Computed values

## AgAu3Sn4Sb4 (P-43m)
HSE06 hybrid DFT results
aggregate shear-wave velocity V<sub>S</sub>: 0.847 km s⁻¹
Θ<sub>D</sub> (elastic): 96.87 K

## LaAgS2O8 (P-3m1)
DFT (PBEsol) results
onset energy of strong light absorption (abs. coeff. 10/μm): 5.287 eV
R(589 nm): 8.558 %
refractive index at 589 nm: 1.827
imaginary part of the refractive index at 589 nm: 0.000
refractive index at 193 nm: 2.284
imaginary part of the refractive index at 193 nm: 0.407

## wurtz-stannite AgCd2GaSe4 (Pmn21)
DD-PBE0 results
computed maximum gap around the Fermi energy: 1.101 eV
computed occupied-unoccupied gap: 1.101 eV
experimental value: band gap = 1.7 eV (293 K, optical absorption edge)

## (001) Sc<sub>2</sub>IrO<sub>6</sub> surface (P4<sub>2</sub>/mnm, #136), thickness t = 9.3 Å
r2SCAN meta-GGA results
computed band gap: 0.00 eV

## Ag<sub>3</sub>Cu<sub>2</sub>Al<sub>3</sub> (R3m, #160)
DFT (PBEsol) results
lowest zone-center optical phonon frequency (negative if imaginary): 39.29 cm^-1

## (11-20) Ti surface (R-3m, #166), thickness t = 5.8 Å
DFT (PBEsol) results
work function Φ: 3.34 eV
experimental value: Ti (P63/mmc): work function = 4.45 eV (photoelectric)

## ordered Ta<sub>0.5</sub>Nb<sub>0.5</sub>P (C2, #5), point defect Zr<sub>Ta</sub> (site 2 of 2), site fraction 1/9
MACE-MPA-0 (machine-learned potential) results
energy of substitution: -0.60 eV

## Ti3Ru (Fm-3m)
BEEF-vdW results
remark: without LO-TO splitting
highest-frequency Γ mode without LO–TO splitting: 254 cm^-1